Computed values

* CrTaSe4 [Pmn21]: rev-vdW-DF2 DOS within ~0.4 eV of EF 0.382 states/eV per atom, spin polarisation near the Fermi level 13.65 %, maximum local spin moment 2.609 Bohr magnetons
* Sn₃PbSe₂Te₂ [I4/mmm]: vdW-DF2 (remark: doubtful: it includes the strain energy of another functional's geometry) E_f -0.23 eV/atom
* ordered CdS₀.₅Se₀.₅(112̄0) surface [R3m], 6.4 Å film: LDA ionization potential 5.99 eV
* β-gallium(II) sulfide, two-dimensional crystal, 4 layers: r2SCAN+D3(BJ) ionization potential 5.95 eV; vs measured: GaS (P63/mmc): ionisation energy 6.5 eV
* Sn2GeSe6 [P-31m], sheet, 1 layer: PBE+D3(BJ) electron effective mass m* 0.31 m₀
* beta-tin nitride: r2SCAN electron effective mass m* 0.11 m₀
* Ti₂NbN₃(001) surface [I4/mmm], 19.2 Å film: PBEsol E_surf 1.59 J/m^2
* Ni3Sn-type MoRh₃: PBEsol DOS within ~0.2 eV of EF 0.842 states/eV per atom
* C49 TiSi2 [Cmcm]: rVV10 DOS within ~0.2 eV of EF 0.266 states/eV per atom
* TaVC2 [P4/mmm], (110) surface, 10.9 Å film: PBEsol DOS within ~0.2 eV of EF 0.528 states/eV per atom
* C54 titanium digermanide(100) surface [Fddd], 6.2 Å film: LDA vacuum work function 4.28 eV
* ordered W₀.₈Mo₀.₂N [P6̄m2], B substitutional on N (site 1 of 3), 1 in 20: optB88-vdW (remark: doubtful: it includes the strain energy of another functional's geometry) energy of substitution -0.74 eV
* InGa2As3 [Imm2], (010) surface, 6.2 Å film: HSE03 electron affinity χ 4.76 eV
* sinoite (disilicon dinitride oxide), neutral Si vacancy defect, 30-atom cell: AM05 theoretical largest energy gap near the Fermi level 4.469 eV, theoretical energy of the lowest unoccupied state relative to the highest occupied state 0.191 eV
* NbN (niobium nitride), (112̄0)-oriented film, about 9 Å thick, with Ta for the outermost Nb: LDA DOS within ~0.2 eV of EF 0.555 states/eV per atom
* Zn2PBr [R3m]: LDA (remark: doubtful) G_VRH 14.51 GPa, isotropic Young's modulus in the Voigt–Reuss–Hill (VRH) scheme 39.11 GPa, C11 98.94 GPa, C12 65.16 GPa, C13 14.96 GPa, C33 48.32 GPa
* ordered Hf₀.₅Ti₀.₅O₂(100) surface [P2₁], 9.7 Å film: PBEsol theoretical smallest valence-to-conduction band gap at the same k-point 2.365 eV
* delta-WN [P-6m2], (11-20) surface, 5.7 Å film: PBEsol E_surf 2.03 J/m^2
* MgCdZnTe₃ [P3m1], neutral antisite Zn on the Cd sublattice, 24-atom cell: r2SCAN average outward movement of the atoms coordinating the defect site -0.139 Å, maximum atomic displacement in the host lattice 0.151 Å
* TaMoC₂ [P6̄m2]: PBEsol DOS within ~0.2 eV of EF 0.516 states/eV per atom, average vF 3.709 10⁵ m/s, G_VRH 191.9 GPa, isotropic Young's modulus in the Voigt–Reuss–Hill (VRH) scheme 484.4 GPa, C11 568.8 GPa, C12 227.2 GPa
* spinel cadmium thioaluminate, As substitutional on S, 6.25% As: HSE06 theoretical largest energy gap near the Fermi level 1.659 eV, theoretical energy of the lowest unoccupied state relative to the highest occupied state 0.000 eV, maximum local spin moment 0.308 Bohr magnetons; vs measured: undoped CdAl2S4 (I-4): band gap 3.82 eV (single crystal, 295 K, transmittance and reflectance)
* ilmenite-type magnesium metasilicate: HSE06@PBE theoretical smallest valence-to-conduction band gap at the same k-point 8.468 eV; vs measured: MgSiO3 (enstatite, Pbca): band gap 8.8 eV (300 K, normal-incidence specular reflectance)
* orthorhombic iron tetraboride(010) surface, 10.5 Å film: r2SCAN (remark: doubtful: it includes the strain energy of another functional's geometry) E_surf 3.71 J/m^2
* Ba₂TiPbO₆ [P4mm]: PBE (remark: doubtful) orientationally averaged effective hole mass (harmonic average) 1.254 m₀
* ordered Mo₀.₅W₀.₅O₃ [P4mm], P substitutional on O (next to 1 W), under +1.5% of biaxial strain in the (001) plane, 8.33% P: LDA (remark: doubtful: the moment doesn't fit the electron count, so bands are partly filled on this k-mesh) total spin moment ms of the cell 1.724 Bohr magnetons, maximum local spin moment 0.516 Bohr magnetons
* B₃N₂P [Cm]: HSE06@PBE theoretical largest energy gap near the Fermi level 2.009 eV, theoretical energy of the lowest unoccupied state relative to the highest occupied state 2.009 eV
* KCl [Pm-3m], Rb substituting for K, 1 in 16: LDA a-axis lattice constant 3.637 Å, avg. dopant–NN distance (8 neighbors) 3.189 Å, atomic volume change ΔΩ/Ω0 0.914 %
* AgAuRe₂O₈ [I4̄]: PBEsol ρ 8.265 g/cm³, ⟨dNN⟩ 1.871 Å, a-axis lattice constant 5.389 Å, c-axis lattice parameter 11.14 Å, mean Ag–neighbor distance (8 nearest neighbors) 2.521 Å, mean Au–neighbor distance (8 nearest neighbors) 2.519 Å
* rock-salt lead telluride, P substitutional on Te, 1 in 16: PBE a-axis lattice constant 6.535 Å, avg. dopant–NN distance (6 neighbors) 3.029 Å, atomic volume change ΔΩ/Ω0 -1.525 %
* MgCd2ZnSe4 [I-4]: PBEsol incompressibility 54 GPa
* Ge5Si7 [P1], neutral Ge vacancy (site 5 of 5), 24-atom cell, Ge-rich: AM05 (remark: doubtful: it includes the strain energy of another functional's geometry) energy of formation 3.06 eV
* In3NAs2 [Imm2], (100) surface, 4.0 Å film: PBEsol E_surf 0.48 J/m^2